Computed values

Crystal, Symmetry, Case, Functional, Remark, net magnetic moment μ [μB per atom], experiment
Br₅Rb₂Ti, P4/mmm, -, DFT-PBEsol, -, 0.12, -
MgMn₃Ni₃Sc₅, Imm2, -, DFT-PBEsol, -, 0.59, -
Nb2V2S5Se3, P3m1, at 3 GPa, HSE06+D3(BJ), -, 0.18, -
BaMnSb2O8, C2/m, spins 120° spiral, DFT-HSE06, -, 0.00, -
Cu₄Ni₃Ru, Cmm2, -, DFT-PBEsol, -, 0.13, -
CePbZn, P6₃/mmc, -, DFT-PBEsol, -, 0.26, -
BEuPd₃, Pm3̄m, -, DFT-PBEsol, -, 1.33, -
VMoS2Se2, R3m, -, BEEF-vdW, -, 0.14, -
Eu₂FH₃, P3̄m1, -, DFT-PBEsol, -, 2.33, -
FeTe, Fm3̄m, -, TASK, not the ground state, 1.80, -
FeO₃Si, Pmma, -, vdW-DF-C09, -, 0.80, -
Se₁₀Sn₃V₂, P3̄m1, pressure: 2 GPa, rVV10, -, 0.16, -
FNiO₃Pb₂, P4/nmm, -, rMGGAC, -, 0.15, -
C₃₀H₁₅IN₉, P1, pressure: 3 GPa, DFT (LDA), -, 0.00, -
FeMn₂Ni₃, P4/mmm, -, DFT-PBEsol, -, 1.08, -
Ru6CoAu, Pm-3, on the lattice of Ru6CoCu, DFT-r2SCAN, doubtful, 0.24, -
Al₂CoFeIr₂Mn₂, P4̄m2, -, TM, -, 0.88, -
Fe₂MgNb, Fm3̄m, -, TPSS, -, 0.72, -
MnNi2, Cm, -, DFT-PBEsol, -, 0.00, -
MnZn₁₂, Im3̄, -, PBEsol+SOC, -, 0.20, -
AlCr₃MnSe₈Zn, R3m, -, vdW-DF2, -, 1.00, -
S₃Se₅VZr₃, P3m1, -, r2SCAN+D3(BJ), -, 0.10, -
VFeCoGe, P4mm, -, DFT (LDA), -, 0.17, "VFeCoGe (alloy, Im-3m): saturation moment per atom 0.4481 μB (100 K, magnetization isotherm to 3 T)"
Co₂Ni₉Pt, P4/mmm, -, LDA (VWN), -, 0.77, -
MnNiPd₆S₈, P2/m, -0.5% uniaxial strain parallel to [100], DFT-r2SCAN, -, 0.25, -
AlMn₅Ni₆, Immm, -, TM, -, 1.83, -
Fe₁₁MnPd₂Pt₂, Amm2, -0.8% isotropic strain within the (100) plane, DFT-PBEsol, -, 2.09, -
Co₂GaHf₂Pt₂Zn, P4̄m2, pressure: 4.5 GPa, vdW-DF2, -, 0.27, -
H4FeO2Cl2, C2/m, -, vdW-DF-cx, -, 0.44, "saturation moment per atom 0.4722 μB (in a saturating field, 4 K, static-field magnetization)"
As₂BaCo₆, P4/mmm, +2.4% isotropic strain within the (001) plane, DFT-HSE06, -, 1.26, -
ordered WReSe₂.₅Te₁.₅, P3m1, -, r2SCAN+D3(BJ), -, 0.11, -
MgMnO₆Te, P312, pressure: 8 GPa, DFT (LDA), not the ground state, 0.33, -